Q: What does N12 give for Cd4Mg2SeTe5 (Cm, No. 8)?
A: The electron effective mass m* is 0.10 m₀.

Task: estimate the TM result for MoIrNi (P21/m).
Answer: density of electronic states g(E) within roughly 0.2 eV on either side of the Fermi level 0.766 states/eV per atom

Q: What does HSE06 hybrid DFT give for IrCoAl2 (P4/mmm, No. 123) (biaxial ε_∥ = +2%, (001) plane)?
A: The density of electronic states g(E) within roughly 0.2 eV on either side of the Fermi level is 0.186 states/eV per atom, the spin polarisation of the electronic states near the Fermi level is 1.50 % and the maximum site-projected spin moment is 0.996 Bohr magnetons.

Q: What does SevenNet-0 (machine-learned potential) give for TlAlF6 (R-3, No. 148)?
A: The cell volume per atom is 14 A^3/atom.

Q: What does B1WC give for SrBiFeZrO6 (R3, No. 146) (remark: not the ground state)?
A: The maximum site-projected spin moment is 4.156 Bohr magnetons.

Task: estimate the MACE-MPA-0 (machine-learned potential) result for dimagnesium germanide (Mg2Ge) (P-62m, No. 189).
Answer: cell volume per atom 20 A^3/atom

Task: estimate the DFT-LDA result for CaP2GeO6 (R-3, No. 148) (keeping the CaB2GeO6 lattice).
Answer: calculated smallest direct gap 3.256 eV

Q: What does optB86b-vdW give for C6H10O6 (C2, No. 5) (at 4 GPa)?
A: The calculated electronic band gap is 4.0 eV.

Q: What does HSE06 hybrid DFT give for ZnBH5 (C2/c)?
A: The cell volume per atom is 9 A^3/atom.

In experiments on Sc2Si2O7 (C2/m) at ambient pressure, the volume is 11.47 Å³/atom (diffraction).
Task: estimate the DFT (PBEsol) result for thortveitite (Sc2Si2O7) (C2/m) (at 7.5 GPa).
Answer: cell volume per atom 11 A^3/atom

Task: estimate the MS0 result for Sn2SeTe (Cm) (+1% uniaxial strain along [100], other dimensions held) (remark: doubtful: the gap is so narrow that the bands may be inverted).
Answer: electron effective mass m* 0.18 m₀

Task: estimate the r2SCAN meta-GGA result for Cs3SO4H (P-43m) (on the lattice of Cs3SO4F).
Answer: calculated smallest direct gap 3.450 eV